DyBi (Fm-3m): calculated and measured properties

Formation energy: expt.: -45 kcal/mol, or -0.976 eV/atom (formation enthalpy, NaCl type) | calculated: r2SCAN meta-GGA -1.114 eV/atom; r2SCAN+rVV10 -1.126 eV/atom
Resistivity at 300 K: expt.: 40.2 μΩ cm (single crystal, 300 K, four-probe ac) | calculated: r2SCAN meta-GGA 24.51 μΩ cm